Calculated properties

- SnHgS [P3m1]: r2SCAN volume 27.5 Å³/atom
- Sb$_{3}$Te$_{2}$ [R$\bar{3}$m]: PBEsol density of states within about 0.2 eV of the Fermi level 0.607 states/eV per atom, elastic constant C11 61.31 GPa, elastic constant C12 40.89 GPa, elastic constant C13 40.95 GPa, elastic constant C33 60.53 GPa, elastic constant C44 -7.28 GPa
- KBiSSe [R3m]: PBEsol on HSE06 bands + SOC electron mobility at 300 K (mean over directions) 78.34 cm²/(V s), electron mobility at 300 K (in the basal plane) 104.5 cm²/(V s), electron mobility at 300 K (along c) 26.06 cm²/(V s)
- Sc$_{2}$Y$_{2}$CAs$_{2}$ [I4/mmm]: r2SCAN (remark: doubtful) resistivity at 300 K 130.8 μΩ cm
- Sc2TaPt3 [Immm]: HISS density of states within about 0.2 eV of the Fermi level 0.308 states/eV per atom
- NiRuCoAl [Pmmm]: PBEsol density of states within about 0.2 eV of the Fermi level 1.065 states/eV per atom, mean Fermi velocity 2.214 10⁵ m/s, spin polarisation near the Fermi level -52.40 %, shear modulus (Hill average) 89.71 GPa, Young's modulus (Hill average) 236.4 GPa, largest spin moment on one atom 1.728 μB
- CsBrF$_{2}$ [P6$_{3}$/mmc]: BLYP (remark: doubtful: it relaxed to a cell whose proportions differ from the given one's by over 8%) elastic Debye temperature 77.90 K
- TaAlSrBaO$_{6}$ [F$\bar{4}$3m]: r2SCAN volume 12.3 Å³/atom
- Ba4Zr3PbO12 [Im-3m], +0.8% uniaxial strain along [111]: PBEsol volume 14.9 Å³/atom
- NiMnCo$_{2}$B$_{2}$ [Fmm2], +0.75% shear deformation between [001] and [100]: PBEsol density of states within about 0.2 eV of the Fermi level 0.998 states/eV per atom, spin polarisation near the Fermi level -40.28 %, largest spin moment on one atom 2.304 μB, energy relative to the unstrained cell 0.179 meV/atom, shear stress 0.894 GPa
- CsRb2AsF6 [R3]: HSE06 formation energy -2.55 eV/atom
- AlGd$_{3}$O [P$\bar{4}$m2]: r2SCAN formation energy -1.42 eV/atom
- Hg$_{5}$STe$_{4}$ [Imm2]: PET-OMAD-S (machine-learned potential) lowest optical phonon at the zone centre (negative if imaginary) 13.02 cm⁻¹
- ZrAuAl [F-43m]: rSCAN computed band gap 0.70 eV
- CsNa2LaBr6 [R3]: PET-OMat-S (machine-learned potential) formation energy -1.93 eV/atom
- Ni$_{2}$Mn$_{2}$Ba$_{2}$Sb$_{3}$As [C2]: PBEsol (remark: doubtful: the cell and its end members may not have kept one structure) energy of mixing from BaMnNiAs2 and BaMnNiSb2 in the I-4m2 structure 4.853 meV/atom
- Ta2Co [I4/mcm], -2% biaxial strain in the (110) plane: HSE06 energy relative to the unstrained cell 10.32 meV/atom, mean in-plane stress, positive in tension -5.837 GPa
- Cd$_{5}$S$_{2}$Se$_{3}$ [R3m], +1% (0001) biaxial strain: vdW-DF2 energy relative to the unstrained cell 1.135 meV/atom, mean in-plane stress, positive in tension 0.707 GPa
- LiBa4AuC2O10 [I-42m]: r2SCAN (remark: without LO-TO splitting) highest zone-center phonon 1431 cm-1
- WTiTa$_{2}$C$_{2}$ [P3m1]: r2SCAN formation energy -0.61 eV/atom
- Sr2ScBiO6 [R-3]: optB88-vdW volume 14.1 Å³/atom
- Pt$_{2}$CdSi$_{2}$ [C2/m]: HSE06 formation energy -0.60 eV/atom
- Ga$_{2}$CdTi [P4/mmm]: PET-OMat-S (machine-learned potential) volume 17.3 Å³/atom
- SnNi$_{2}$Y$_{2}$ [Immm]: PBEsol+DMFT computed band gap 0.00 eV
- In$_{4}$AsPSb$_{2}$ [Cm], +1.2% shear deformation between [010] and [100]: HSE06 computed band gap 0.31 eV
- B19 AuTi [Pmma], +1% (001) biaxial strain: PBEsol volume 16.4 Å³/atom [expt.: unstrained AuTi (Pm-3m): volume = 17.23 Å³/atom (diffraction)]
- In2AlGaS4 [I-42m]: PET-MAD-S 1.6 (machine-learned potential) lowest optical phonon at the zone centre (negative if imaginary) 17.43 cm⁻¹
- SnIr$_{3}$Ti$_{3}$Li$_{3}$Si$_{2}$ [Imm2], +2.25% equibiaxial strain in (100), other strain components zero: HSE06 mean distance to the nearest neighbour 2.575 Å, shortest distance from Si to its first shell of neighbours 2.600 Å, longest distance from Si to its first shell of neighbours 2.671 Å
- In3GaP2Sb2 [C2]: HSE06 computed band gap 0.84 eV
- CdMgSe$_{2}$ [P$\bar{4}$m2], -3.6% (001) biaxial strain: r2SCAN volume 26.8 Å³/atom
- SnOsNbLi [F$\bar{4}$3m]: PBEsol+DMFT computed band gap 0.35 eV
- CuSrGe [P6$_{3}$/mmc], +1.6% (11$\bar{2}$0) biaxial strain: r2SCAN (remark: without LO-TO splitting) highest zone-center phonon 221 cm-1